With r2SCAN+D3(BJ), we obtain for the point defect Al_Ge in Ba2 Ge1 P2 (P2_1/c) (sublattice concentration 1/8) (remark: doubtful: it includes the strain energy of another functional's geometry) a substitution energy E_sub of -0.07 eV. Calculations on Pb substituting for Bi in Bi2OS2 (Ibam) (1 in 12) with GGA-PBEsol yield a theoretical maximum gap around the Fermi energy of 1.006 eV and a theoretical occupied-unoccupied gap of 0.000 eV. When Bi2OS2 (P4/nmm) is measured, the optical gap is 0.99 eV (from a Tauc plot that assumes a direct transition, at an unstated temperature, by diffuse reflectance, on a powder). With PET-OMat-S (machine-learned potential), we obtain for In6Al2As7Sb (P3m1) a heat of formation of -0.23 eV/atom. With M06-SX, we obtain for the point defect Li_Hg in Cd2 Hg1 Mg3 S6 (P3m1) (sublattice concentration 1/4) a theoretical maximum gap around the Fermi energy of 2.508 eV and a theoretical occupied-unoccupied gap of 0.000 eV.